Calculated properties

crystal  symmetry  system  functional  remark  volume [Å³/atom]  expt.
MgTe  Fm-3m  -  PBE+D3  -  26.0  MgTe (P63mc): volume 32.42 Å³/atom (diffraction)
2H-MoSSe  -  -1% (0001) biaxial strain  GFN1-xTB (tight binding)  doubtful: it relaxed to a cell whose proportions differ from the given one's by over 8%  18.6  -
KO  P63/mmc  -  PBE  -  19.0  KO (Cmce): volume 19.10 Å³/atom (diffraction)
CdCl2  R-3m  -  PBE+D3  -  25.1  volume 24.94 Å³/atom (diffraction)